First-principles data

When unstrained Mg2Si (Fm-3m) is measured, the volume is 21.22 Å³/atom (diffraction). At the GGA-PBEsol level, Mg₂Si (Fm3̄m) (+1% isotropic strain within the (001) plane) shows an average volume per atom of 21.4 Å³ per atom.

According to r²SCAN, SrMgSb (I4/mmm) (at 2 GPa) has an average volume per atom of 28.4 Å³ per atom.

At the PET-OMAD-S (machine-learned potential) level, GaAl₂BAs₄ (P3m1) shows an average volume per atom of 20.5 Å³ per atom.

According to LDA, ScPtGa (P6̄m2) has an average volume per atom of 16.2 Å³ per atom.

At the rVV10 level, CdSbO₂F (P2₁/m) (+1% isotropic strain within the (100) plane) shows an average volume per atom of 16.1 Å³ per atom.

At the GGA-PBEsol level, half-Heusler ZrIrSb shows an average volume per atom of 20.7 Å³ per atom.

At the GFN1-xTB (tight binding) level, Mo₃S₄SeTe (Cm) (at 6 GPa) shows an average volume per atom of 17.2 Å³ per atom.

At the GGA-PBEsol level, TaZrC₂ (Pmmn) shows an average volume per atom of 11.7 Å³ per atom.

At the PET-MAD-S 1.6 (machine-learned potential) level, Ba2CaSnSe3S (Pm) shows an average volume per atom of 30.7 Å³ per atom.

At the GGA-PBEsol level, ZrTi₂GeO₈ (I4̄) shows an average volume per atom of 10.0 Å³ per atom.

At the GGA-PBEsol level, Y₂Ag₂Ga (Cmmm) shows an average volume per atom of 21.5 Å³ per atom.

As measured, unstrained Mg3BN3 (P63/mmc) has a volume of 12.46 Å³/atom (diffraction). According to r2SCAN0, Mg3BN3 (P4/mmm) (-1.5% biaxial strain in the (001) plane) has an average volume per atom of 10.2 Å³ per atom.

At the r²SCAN level, SrAg2GeS2Se2 (C2) shows an average volume per atom of 24.2 Å³ per atom.

According to WC, SrZn₂Ge₂ (P3̄m1) has an average volume per atom of 22.3 Å³ per atom.

At the r²SCAN level, SnHg₂ZnTe₄ (P3m1) shows an average volume per atom of 35.9 Å³ per atom.

According to LDA, ordered Mg₀.₄Cd₀.₆S (Imm2) (+2% isotropic strain within the (100) plane) has an average volume per atom of 23.8 Å³ per atom.